DFT results

- Ca4Se3Te (No. 8): MACE-MPA-0+D3(BJ) (machine-learned potential) (remark: without LO-TO splitting) top zone-centre optical mode 210 cm^-1
- InGa4P2Bi3 (No. 160): PET-MAD-S 1.6 (machine-learned potential) (remark: without LO-TO splitting) top zone-centre optical mode 340 cm^-1
- WMoO6 (No. 38), (001) in-plane biaxial strain of +2%: DFT-PBEsol (remark: without LO-TO splitting) top zone-centre optical mode 907 cm^-1
- TaVS5 (P2/m): DFT-PBEsol (remark: without LO-TO splitting) top zone-centre optical mode 473 cm^-1
- zinc-blende HgSe (F-43m): PET-OMAD-S (machine-learned potential) (remark: without LO-TO splitting) top zone-centre optical mode 125 cm^-1; vs expt.: highest zone-centre phonon = 133 cm⁻¹ (90 K, Raman scattering)
- CdZnSiO4 (No. 26): CHGNet 0.3.0 (machine-learned potential) (remark: without LO-TO splitting) top zone-centre optical mode 715 cm^-1
- HfPdAl (F-43m): optB88-vdW (remark: without LO-TO splitting) top zone-centre optical mode 234 cm^-1
- W2MoSi6 (No. 21), +2.4% biaxial (100) strain at constant perpendicular cell length: PET-OMAD-S (machine-learned potential) (remark: without LO-TO splitting) top zone-centre optical mode 378 cm^-1
- CdGa2O4 spinel, (001) in-plane biaxial strain of +0.5%: DFT-PBEsol (remark: without LO-TO splitting) top zone-centre optical mode 691 cm^-1
- Cd2AsI (No. 156): PBE+D3(BJ) (remark: without LO-TO splitting) top zone-centre optical mode 207 cm^-1
- SrPtSb (No. 187), (0001) in-plane biaxial strain of +1.5%: PET-OMat-S (machine-learned potential) (remark: without LO-TO splitting) top zone-centre optical mode 160 cm^-1
- PtNiSi (No. 194): SevenNet-l3i5 (machine-learned potential) (remark: without LO-TO splitting) top zone-centre optical mode 383 cm^-1
- CuIn2 (Fm-3m): DFT-PBEsol (remark: without LO-TO splitting) top zone-centre optical mode 159 cm^-1
- CuPt-ordered InGaP2 (No. 160), +3% biaxial (0001) strain at constant perpendicular cell length: MACE-MPA-0 (machine-learned potential) (remark: without LO-TO splitting) top zone-centre optical mode 325 cm^-1; vs expt.: unstrained InGaP2 (alloy, F-43m): highest zone-centre phonon = 372 cm⁻¹ (infrared transmission)
- cubic diamond (C): SevenNet-l3i5 (machine-learned potential) (remark: without LO-TO splitting) top zone-centre optical mode 1183 cm^-1; vs expt.: highest zone-centre phonon = 1332.3 cm⁻¹ (diamond, Raman)
- CuBr-IV (P4/nmm): PET-MAD-S 1.6+D3(BJ) (machine-learned potential) (remark: without LO-TO splitting) top zone-centre optical mode 171 cm^-1; vs expt.: CuBr (F-43m): highest zone-centre phonon = 135 cm⁻¹ (77 K, inelastic neutron scattering)
- TaS2, sheet: WC (remark: without LO-TO splitting) top zone-centre optical mode 391 cm^-1
- 4H-Au: DFT-PBEsol (remark: without LO-TO splitting) top zone-centre optical mode 150 cm^-1
- HfZrCN (No. 123), pressure: 3 GPa: DFT-PBE (remark: without LO-TO splitting) top zone-centre optical mode 548 cm^-1
- CsNaNiF6 (No. 216): MACE-MPA-0 (machine-learned potential) (remark: without LO-TO splitting) top zone-centre optical mode 520 cm^-1
- KYAg8 (No. 12): DFT-PBE (remark: without LO-TO splitting) top zone-centre optical mode 167 cm^-1
- α-Y, uniaxial [11-20] strain of +0.75%: PET-OMat-S (machine-learned potential) (remark: without LO-TO splitting) top zone-centre optical mode 143 cm^-1
- willemite-II Si3N4, uniaxially strained by +2% along [111], zero transverse strain: GFN1-xTB (tight binding) (remark: without LO-TO splitting) top zone-centre optical mode 730 cm^-1; vs expt.: unstrained Si3N4 (P63/m): highest zone-centre phonon = 1047 cm⁻¹ (Raman)
- ZrCd2 (I4/mmm): DFT-PBEsol (remark: without LO-TO splitting) top zone-centre optical mode 157 cm^-1
- MoSSe, nanosheet, both in-plane lattice constants changed by +1%: GFN1-xTB (tight binding) (remark: without LO-TO splitting) top zone-centre optical mode 368 cm^-1
- Mg2Sb (No. 225): DFT-PBE (remark: without LO-TO splitting) top zone-centre optical mode 173 cm^-1
- NaAuSe (No. 129): DFT-PBEsol (remark: without LO-TO splitting) top zone-centre optical mode 171 cm^-1
- GaAl3N4 (No. 215), pressure: 12 GPa: DFT-PBEsol (remark: without LO-TO splitting) top zone-centre optical mode 749 cm^-1
- Ag4CuNiSn2 (No. 6): PET-OMat-S (machine-learned potential) (remark: without LO-TO splitting) top zone-centre optical mode 175 cm^-1
- VPt2Si3 (No. 26): MACE-MPA-0 (machine-learned potential) (remark: without LO-TO splitting) top zone-centre optical mode 355 cm^-1
- MgZn4Se3Te2 (No. 160): PET-OMat-S (machine-learned potential) (remark: without LO-TO splitting) top zone-centre optical mode 274 cm^-1
- Cd3F2Br2Cl2 (No. 69): DFT-PBEsol (remark: without LO-TO splitting) top zone-centre optical mode 481 cm^-1